ordered Mg0.25Cd0.25Zn0.5Se (Pmm2) | GGA-PBEsol | theoretical VBM–CBM gap: 1.20 eV
zinc-blende ZnS (F-43m), +2% uniaxial strain parallel to [001] | vdW-DF3-opt1 | strain energy Es: 1.176 meV/atom | uniaxial normal stress (compression negative): 1.184 GPa
MgGa2 (P6/mmm) | optB88-vdW | theoretical VBM–CBM gap: 0.00 eV
ScCd2 (P6/mmm), cell parameters taken from ScZn2 | BEEF-vdW | theoretical VBM–CBM gap: 0.00 eV
infinite-layer SrCuO2, under biaxial strain of +1.6% in the (001) plane, other dimensions fixed | DFT-LDA | softest optical mode frequency at q = 0 (negative if unstable): 148.0 cm-1
TlInS (Cmcm) | DFT-LDA | average volume per atom: 25.7 Å3/atom
MgZn2S2Te (Imm2), -1.6% uniaxial strain along [100] | MVS | theoretical Eg (direct): 2.318 eV
In2AlBAs4 (Amm2), at 4 GPa | GGA-PBEsol | average volume per atom: 21.6 Å3/atom
Ca2Pt2CoNiP4 (C222) | r²SCAN+rVV10 | DOS near EF (about ±0.2 eV): 0.395 states/eV per atom | spin polarisation of the electronic states near the Fermi level: -13.39 % | highest spin moment of any atom: 1.484 μB
TaRuIrCu (Pmmm) | GGA-PBEsol | formation energy from the elements: -0.28 eV atom⁻¹
ZrRuN (P4/nmm) | MACE-MPA-0 (machine-learned potential) | formation energy from the elements: -1.00 eV atom⁻¹
ordered InSe0.5S0.5 (Cm), -1% uniaxial strain parallel to [010] | DD-r²SCANH | theoretical VBM–CBM gap: 2.01 eV
Sc2AlO (P63/mmc) | DFT-LDA | average volume per atom: 14.9 Å3/atom
YNbSe4 (C2/c) | GGA-PBEsol | softest optical mode frequency at q = 0 (negative if unstable): 41.45 cm-1
ZnSiN2 (I-42d) | HISS (remark: without LO-TO splitting) | maximum zone-center phonon frequency (no LO-TO splitting): 932 cm-1
PtIr2Cu3 (P-6m2), biaxial ε∥ = +1.5%, (0001) plane | optB88-vdW | DOS near EF (about ±0.2 eV): 1.178 states/eV per atom | strain energy Es: 8.474 meV/atom | avg. in-plane stress (+ = tension): 6.054 GPa
SrPt2Zn3 (P6/mmm), +2.25% shear strain between [11-20] and [1-100] | PET-MAD-S 1.6 (machine-learned potential) (remark: without LO-TO splitting) | maximum zone-center phonon frequency (no LO-TO splitting): 227 cm-1
WMo2Ni (I4/mmm) | AM05 | DOS near EF (about ±0.2 eV): 0.872 states/eV per atom | ⟨vF⟩: 4.041 10⁵ m/s
GaTaO4 (I41md) | MN12-SX | theoretical Eg (direct): 4.283 eV
thortveitite-type indium disilicate | DFT-LDA | average volume per atom: 11.7 Å3/atom [observed: volume 11.89 Å³/atom (300 K, diffraction)]
MgCd3S3Se (P3m1), at 1 GPa | r²SCAN (remark: without LO-TO splitting) | maximum zone-center phonon frequency (no LO-TO splitting): 328 cm-1
Ag3ZnIn2 (P4/mmm), cell parameters taken from Mg3ZnIn2 | HSE | theoretical VBM–CBM gap: 0.00 eV
W4Ti3 (R3m) | GGA-PBEsol (remark: without LO-TO splitting) | maximum zone-center phonon frequency (no LO-TO splitting): 276 cm-1
V3N (P6322), on the lattice of Fe3N | PBEsol+DMFT | largest local d moment surviving at long times in the paramagnet: 0.213 μB | maximum equal-time d-shell moment: 1.821 μB | quasi-particle mass in units of the bare band mass: 1.287